DFT results

tetragonal ordered AlAs0.4Sb0.6 (#119), with the lattice vectors of Ga5As2Sb3 by r²SCAN-L => calculated smallest direct gap 1.333 eV
rhombohedral CdSnS2 (#166), with the lattice vectors of PbSnS2 by HISS => calculated smallest direct gap 1.190 eV
triclinic Mo3Se3S2Te (#1) by rVV10 => calculated smallest direct gap 0.437 eV
orthorhombic Al2PAsO8 (#65), strained +2.4% in shear between [001] and [100] by DD-r²SCANH => calculated smallest direct gap 5.728 eV
orthorhombic Li3VSe2Te2 (#35) by HSE06 hybrid DFT => calculated smallest direct gap 2.286 eV
monoclinic CsLiMgO2 (#12) by r2SCAN meta-GGA => calculated smallest direct gap 4.379 eV
LaNbO4 (I41/a), +3% uniaxial strain along [001], other dimensions held by GW (G0W0@HSE06) => calculated smallest direct gap 6.583 eV [experiment: unstrained LaNbO4 (monoclinic fergusonite, C2/c): band gap = 4.35 eV (powder, UV-vis diffuse reflectance)]
trigonal MgZn2Se3 (#156) by optB86b-vdW => calculated smallest direct gap 1.420 eV
hexagonal CaO (burnt lime) (#194) by B1WC => calculated smallest direct gap 4.934 eV [experiment: CaO (NaCl type, Fm-3m): smallest direct gap = 6.88 eV (single crystal, 2 K, direct gap at X point)]
tetragonal Ba2LuO3F (#129) by r²SCAN+D3(BJ)-ATM => calculated smallest direct gap 3.467 eV
trigonal BaSr2TiSn2O9 (#156) by DD-RSH-CAM => calculated smallest direct gap 6.267 eV
trigonal Cs2RbI3 (#164) by HSE06 hybrid DFT => calculated smallest direct gap 4.816 eV
Sc2AlGaN4 (C2/m), +2.4% biaxial strain in the (001) plane by mBEEF => calculated smallest direct gap 2.017 eV
NaGaAs (C2/m), -1% biaxial strain in the (001) plane by HSE06 hybrid DFT => calculated smallest direct gap 1.043 eV, energy relative to the unstrained cell 1.137 meV/atom, mean in-plane stress, positive in tension -0.790 GPa
monoclinic Ag2Pb2S3 (#12), with the lattice vectors of Na2Pb2S3 by GW (G0W0@r²SCAN) => calculated smallest direct gap 1.546 eV
monoclinic NaHS (sodium sulfhydrate) (#11), with the lattice vectors of NaHSe by HSE06 hybrid DFT => calculated smallest direct gap 3.960 eV